Computed values

Formula; Symmetry; Theory; Remark; B/G; v_l [km/s]; Sound velocity v_T (shear mode) [km/s]; Average sound speed v_avg [km/s]; Θ_D [K]; Glass limit of κ_lat [W/m-K]; experimental value
hexagonal Mg3IrIn3; No. 194; DFT-r2SCAN; metallic, and in good metals electrons carry most of the heat; 2.22; 3.53; 1.88; 2.10; 227; 0.54; -
monoclinic NiInSn3; No. 12; DFT-r2SCAN; metallic, and in good metals electrons carry most of the heat; 2.10; 3.80; 2.05; 2.29; 240; 0.55; -
Na5Co2S4Br; I4mm; DFT-r2SCAN; -; 2.02; 4.57; 2.50; 2.78; 299; 0.69; -
monoclinic Sr3ZnIrO6; No. 15; DFT-r2SCAN; -; 2.33; 5.21; 2.72; 3.04; 379; 1.0; -
trigonal Ti9C2N4; No. 165; DFT-r2SCAN; metallic, and in good metals electrons carry most of the heat; 1.88; 8.90; 4.96; 5.53; 731; 2.1; -
rhombohedral Ti2Co3Zn2; No. 166; DFT-r2SCAN; metallic, and in good metals electrons carry most of the heat; 2.82; 5.06; 2.49; 2.79; 351; 0.99; -
CeHf3O8; P1; DFT-r2SCAN; -; 2.18; 6.00; 3.20; 3.58; 468; 1.3; -
triclinic In2(SO4)3·5H2O; No. 2; r²SCAN+rVV10; -; 1.86; 4.36; 2.44; 2.72; 369; 1.1; -
Ni2TaAl; P63/mmc; DFT-r2SCAN; metallic, and in good metals electrons carry most of the heat; 1.97; 5.86; 3.22; 3.59; 452; 1.2; Ni2TaAl (Fm-3m): Debye temperature 299 K (calorimetric, low-temperature specific heat)
orthorhombic YNb2Ru5B2; No. 65; DFT-r2SCAN; metallic, and in good metals electrons carry most of the heat; 1.96; 6.54; 3.61; 4.02; 498; 1.3; -
monoclinic Mn2Cu3Au4; No. 12; DFT-r2SCAN; metallic, and in good metals electrons carry most of the heat; 3.37; 3.83; 1.77; 1.99; 240; 0.67; -
tetragonal Au2InGaTe4; No. 82; r²SCAN+rVV10; -; 3.07; 3.27; 1.56; 1.75; 166; 0.36; -
orthorhombic TmPtGe; No. 62; DFT-r2SCAN; metallic, and in good metals electrons carry most of the heat; 2.32; 4.13; 2.16; 2.42; 271; 0.67; -
tetragonal Ti2Pt2Zn; No. 127; DFT-r2SCAN; metallic, and in good metals electrons carry most of the heat; 3.32; 4.62; 2.14; 2.41; 284; 0.77; -
orthorhombic RbF·H2O; No. 62; DFT-r2SCAN; -; 2.49; 3.42; 1.75; 1.96; 243; 0.67; -
Li2Eu5O8; C2/m; DFT-r2SCAN; -; 2.34; 5.11; 2.67; 2.98; 376; 1.0; -
hexagonal La3CoWO6S3; No. 176; DFT-r2SCAN; -; 1.98; 5.36; 2.95; 3.29; 396; 1.0; -
CaTiSiO5; C2/c; DFT-r2SCAN; -; 1.81; 8.19; 4.62; 5.14; 678; 1.9; -
monoclinic ordered AuIn0.5Ga0.5; No. 11; DFT-r2SCAN; metallic, and in good metals electrons carry most of the heat; 3.51; 3.19; 1.45; 1.64; 181; 0.47; -
tetragonal V2PdPt9; No. 123; DFT-r2SCAN; metallic, and in good metals electrons carry most of the heat; 2.59; 4.57; 2.31; 2.59; 313; 0.84; -
orthorhombic ZrNiZn2; No. 59; DFT-r2SCAN; metallic, and in good metals electrons carry most of the heat; 2.72; 5.05; 2.51; 2.81; 338; 0.91; -
rhombohedral La4Zn3Al; No. 166; DFT-r2SCAN; metallic, and in good metals electrons carry most of the heat; 1.88; 3.70; 2.06; 2.29; 228; 0.49; -
tetragonal BaCa3Pt; No. 107; r²SCAN+rVV10; metallic, and in good metals electrons carry most of the heat; 1.62; 3.12; 1.82; 2.01; 177; 0.33; -
triclinic Tm2Cu(SO4)2(TeO3)2; No. 2; DFT-r2SCAN; -; 1.62; 4.45; 2.59; 2.87; 364; 0.97; -
Ba2Zn3Si; Fmmm; DFT-r2SCAN; metallic, and in good metals electrons carry most of the heat; 1.75; 3.66; 2.08; 2.31; 228; 0.48; -
YTaRu2; P4/mmm; DFT-r2SCAN; metallic, and in good metals electrons carry most of the heat; 2.27; 4.99; 2.63; 2.94; 336; 0.84; -
rhombohedral CaPd4Al3; No. 166; DFT-r2SCAN; metallic, and in good metals electrons carry most of the heat; 2.09; 4.60; 2.48; 2.77; 322; 0.81; -
ScPd4Ga2Al; R-3m; DFT-r2SCAN; metallic, and in good metals electrons carry most of the heat; 3.80; 4.75; 2.10; 2.37; 285; 0.81; -
tetragonal Rh5Ge7; No. 107; DFT-r2SCAN; metallic, and in good metals electrons carry most of the heat; 2.57; 5.25; 2.66; 2.98; 351; 0.92; -
triclinic C12H10Br2N2Zn; No. 2; r²SCAN+rVV10; -; 2.62; 2.92; 1.47; 1.65; 216; 0.63; -
In2Sn2Se5; C2/m; r²SCAN+rVV10; -; 3.57; 2.58; 1.17; 1.32; 126; 0.28; -
tetragonal MgCuAu6; No. 123; DFT-r2SCAN; metallic, and in good metals electrons carry most of the heat; 6.13; 3.29; 1.21; 1.37; 160; 0.49; -